Simulation summary

Q: What does r2SCAN+rVV10 give for Pd1 S2 Zr1 in P3m1?
A: The bulk modulus is 108 GPa.

Q: What does r2SCAN+rVV10 give for BaSi2O5 in Pnma?
A: The bulk modulus is 60 GPa.

Q: What does DFT (PBEsol) give for O6 Re2 Si1 in P3̄1m?
A: The bulk modulus is 323 GPa.

Q: What does r2SCAN+rVV10 give for In1 S3 Sb1 in P2₁/m?
A: The bulk modulus is 19 GPa.

Task: estimate the r2SCAN+rVV10 result for Na3SbTe3 in P213.
Answer: bulk modulus 18 GPa

Task: estimate the r2SCAN meta-GGA result for NbW3 in Pm-3n.
Answer: bulk modulus 272 GPa

Task: estimate the r2SCAN+rVV10 result for Al3 As4 Ga1 in P4̄3m.
Answer: bulk modulus 77 GPa

Q: What does r2SCAN meta-GGA give for rh-In₂O₃?
A: The bulk modulus is 176 GPa.
When it is measured, the bulk modulus is 176 GPa (powder, room-temperature X-ray diffraction in a diamond anvil cell).

Task: estimate the r2SCAN+rVV10 result for Li2GeSe3 in Cmc21.
Answer: bulk modulus 32 GPa

Task: estimate the r2SCAN meta-GGA result for Cu2MgSnS4 in I-42m.
Answer: bulk modulus 71 GPa

Q: What does r2SCAN+U give for pyrochlore Lu₂V₂O₇ in Fd3̄m?
A: The bulk modulus is 219 GPa.

Q: What does r2SCAN+rVV10 give for Ga1 Hg2 I1 Te3 in Pmn2₁?
A: The bulk modulus is 23 GPa.